First-principles data

hafnium titanium tungsten nitride HfTiW4N2 in P21/m, 2:2 superlattice by DFT (r2SCAN) -> formation energy per atom -0.84 eV atom⁻¹
CsCl-type PdSc by DFT (LDA) (remark: doubtful: it includes the strain energy of another functional's geometry) -> formation energy per atom -0.93 eV atom⁻¹ [expt.: formation enthalpy = -178.6 kJ/mol (powder, direct synthesis calorimetry)]
tantalum niobium nitride TaNbN2 in Pmm2, 2:2 superlattice by hybrid DFT (HSE06) (remark: doubtful: it includes the strain energy of another functional's geometry) -> formation energy per atom -1.34 eV atom⁻¹
CeCoGeH in P4/nmm by AM05 (remark: doubtful: it includes the strain energy of another functional's geometry) -> formation energy per atom -0.62 eV atom⁻¹
intermetallic FePtCo2Pd8 in Pm by DFT-PBEsol (remark: doubtful) -> formation energy per atom -0.01 eV atom⁻¹
Sc2NiPd in P4/mmm, 3 + 3 superlattice by DFT-PBEsol -> formation energy per atom -0.69 eV atom⁻¹
rhodium silicide RhSi in Pnma by DFT (r2SCAN) -> formation energy per atom -0.84 eV atom⁻¹ [expt.: RhSi (P213): formation enthalpy = -122.17 kJ/mol]
RbBrF in I4/mmm by PET-MAD-S 1.6+D3(BJ) (machine-learned potential) -> formation energy per atom -2.11 eV atom⁻¹
magnesium arsenide MgAs2 in I4122 by RPA@r2SCAN -> formation energy per atom -0.43 eV atom⁻¹
MgCdTeSe in P4/mmm, 1 + 1 superlattice by DFT-PBEsol -> formation energy per atom -0.64 eV atom⁻¹
molybdenum phosphide MoP2 in Cmc21 by PET-OMAD-S (machine-learned potential) -> formation energy per atom -0.63 eV atom⁻¹
Sr2MgZnP2F2 in P-4m2, 1 + 1 superlattice by mBEEF -> formation energy per atom -2.18 eV atom⁻¹
AgAlCl3I in P1 by DFT (r2SCAN) -> formation energy per atom -1.26 eV atom⁻¹
alpha-CTa2 by OFR2 -> formation energy per atom -0.68 eV atom⁻¹ [expt.: formation enthalpy = -47.2 kcal/mol, or -0.682 eV/atom (298 K)]
intermetallic HfTiIr in Imma by PET-OMat-S (machine-learned potential) -> formation energy per atom -0.77 eV atom⁻¹
Sr2Al2Sn3 in C2/m by DFT-PBEsol -> formation energy per atom -0.39 eV atom⁻¹
Cd2MgSe2Te in Imm2 by hybrid DFT (HSE06) -> formation energy per atom -0.88 eV atom⁻¹
C2GeSi2Sn in I-4m2, 1:1 superlattice by LAK (remark: doubtful: it includes the strain energy of another functional's geometry) -> formation energy per atom 0.55 eV atom⁻¹
GeMg2O6Sn in C2/m, 1:1 superlattice by DFT-PBEsol -> formation energy per atom -2.10 eV atom⁻¹
Mg2S2SeTeZn2 in Pm, 2:2 superlattice by AM05 -> formation energy per atom -0.84 eV atom⁻¹
chalcopyrite As2SnZn by DFT-PBEsol -> formation energy per atom -0.15 eV atom⁻¹ [expt.: formation enthalpy = -58.6 kJ/mol, or -0.152 eV/atom]
intermetallic Ag2Ga in Cmcm by DFT (r2SCAN) -> formation energy per atom 0.01 eV atom⁻¹
GeS2 in I-42d by hybrid DFT (HSE06) -> formation energy per atom -0.37 eV atom⁻¹ [expt.: GeS2 (phase not stated): formation enthalpy = -125.4 kJ/mol (298 K)]
C49 Ge2Hf by PET-MAD-S 1.6 (machine-learned potential) -> formation energy per atom -0.47 eV atom⁻¹